First-principles data

compound & symmetry & system & measured & functional & calculated bandgap [eV] \\
\hline
Ba$_2$PtO$_4$ & Pbam & - & - & revM11 & 7.66 \\
TaTiWMo & F-43m & - & - & HISS & 0.00 \\
Y2ScInN4 & I4/mmm & at 6 GPa & - & HSE06 & 1.76 \\
BaSrS$_2$O$_8$ & R$\bar{3}$ & - & - & PBEsol+D3 & 5.88 \\
SrH2PbO2Br2 & Cm & - & - & HSE06 & 4.24 \\
TaNbGa$_2$ & Pm & - & - & r2SCAN & 0.00 \\
AgCNS & Pnnm & +0.75% biaxial strain in the (001) plane & AgCNS (C2/c): band gap 3.4 eV (powder, nanostructure, diffuse reflectance) & DD-RSH-CAM & 4.97 \\
Zn$_2$GeSiP$_4$ & I$\bar{4}$2m & - & - & HSE06 & 1.18 \\
C15 TiCo$_2$ & - & ε$_{biax}$ = +2% in the (110) plane & - & HSE06 & 0.00 \\
SrAuAg & P-6m2 & - & - & rSCAN & 0.00 \\
Sc2TiN3 & I4/mmm & - & - & LDA & 0.00 \\
In & I4/mmm & -1% uniaxial strain along [001] & unstrained In (I4/mmm): band gap 0 eV (a metal, no gap) & HSE06 & 0.00 \\
NiAs-type magnesium telluride & P6$_3$/mmc & ε$_{biax}$ = -3% in the (11$\bar{2}$0) plane & unstrained MgTe (zincblende, F-43m): band gap 3.4 eV (direct, low temperature) & AM05 & 0.71 \\
AuAg & I4$_1$/amd & - & - & WC & 0.00 \\
IrNi$_2$GaB & P4/mmm & - & - & HSEsol & 0.00 \\
NbW & Cmmm & - & - & vdW-DF3-opt2 & 0.00 \\
Zr$_2$TaAuN & P4/mmm & - & - & AM05 & 0.00 \\
MoW5Pt2 & C2/m & - & - & HSEsol & 0.00 \\
PbSi7 & Cmm2 & - & - & SCAN & 0.00 \\
NaLiHg$_2$I$_6$ & Cm & - & - & PBEsol+D3 & 1.38 \\
YZn$_2$Ge & P4/mmm & - & - & HSE06 & 0.00 \\
AgHS & Aem2 & +1.5% biaxial strain in the (100) plane & - & r²SCAN+D3(BJ) & 2.20 \\
VPSe & Immm & with the lattice vectors of NbPSe & - & HSE06 & 0.00 \\
Ag$_2$Sc$_2$S$_3$Se & C2 & - & - & HSE06 & 2.69 \\
Na$_2$CuAsSe$_4$ & I$\bar{4}$2m & with the lattice vectors of Na$_2$CuAsS$_4$ & - & HSE06 & 1.24 \\
Zn$_2$Hg$_2$SeTe$_3$ & P3m1 & ε$_{biax}$ = -2.4% in the (10$\bar{1}$0) plane & - & HSE06 & 0.36 \\
TiPd$_7$ & Fm$\bar{3}$m & ε$_{biax}$ = +3% in the (001) plane & - & PBEsol & 0.00 \\
ZrTaSi & I4/mmm & [001], [100] shear strain component = +3% & - & HSE12 & 0.00 \\
Rb$_2$AuI & Fm$\bar{3}$m & with the lattice vectors of Cs$_2$AuI & - & HSE06 & 3.23 \\
TiAg2In4 & P4/mmm & - & - & HSE06 & 0.00 \\
W$_2$VSi$_2$Ge & Cmmm & - & - & LAK & 0.00 \\
Ba2Ga2TaNbO10 & P-1 & - & - & HSE06 & 4.69 \\